Q: What does PET-OMat-S (machine-learned potential) give for NaLiI₆O₁₆ (space group P4̄)?
A: The V/N is 16.3 A^3/atom.

Task: estimate the DFT (PBEsol) result for NbN (space group Fm3̄m).
Answer: V/N 10.5 A^3/atom
In experiments on NbN (Fm-3m), the volume is 10.47 Å³/atom (diffraction).

Task: estimate the vdW-DF-C09 result for Li₆NbAsO₈ (space group P2) (+2% uniaxial strain along [010]).
Answer: V/N 9.2 A^3/atom

Q: What does SevenNet-l3i5 (machine-learned potential) give for PbZnSSe (space group P4/mmm) (at 6 GPa)?
A: The V/N is 21.7 A^3/atom.

Task: estimate the optB88-vdW result for rock-salt TiN (space group Fm3̄m).
Answer: V/N 9.6 A^3/atom
In the lab, it shows a volume of 9.49 Å³/atom (diffraction).

Task: estimate the rev-vdW-DF2 result for Ga₂B₂N₃Sb (space group Pmm2).
Answer: V/N 15.0 A^3/atom

Task: estimate the PET-OMat-S (machine-learned potential) result for bismuthinite (Bi₂S₃).
Answer: V/N 26.4 A^3/atom
Experiment gives it a volume of 24.91 Å³/atom (diffraction).

Task: estimate the DFT (PBE) result for Ni8As6BiSb (space group Fmm2) (+1.5% uniaxial strain along [001]).
Answer: V/N 15.7 A^3/atom

Task: estimate the DFT (PBEsol) result for Fe₂CoNiB₂ (space group Cm).
Answer: V/N 8.6 A^3/atom

Q: What does SevenNet-0 (machine-learned potential) give for LaLuAl₂O₆ (space group I4̄2m)?
A: The V/N is 10.6 A^3/atom.

Task: estimate the SevenNet-l3i5+D3(BJ) (machine-learned potential) result for KNaFeF₄ (space group I4mm).
Answer: V/N 15.2 A^3/atom

Task: estimate the DFT (PBE) result for In (space group Fm3̄m).
Answer: V/N 27.2 A^3/atom
In experiments on In (I4/mmm), the volume is 26.02 Å³/atom (diffraction).